KSb2F7 (P21/c): calculated and measured properties

Volume
- calculated, r2SCAN+rVV10: 15.89 Å³/atom
- expt.: 16.87 Å³/atom (diffraction)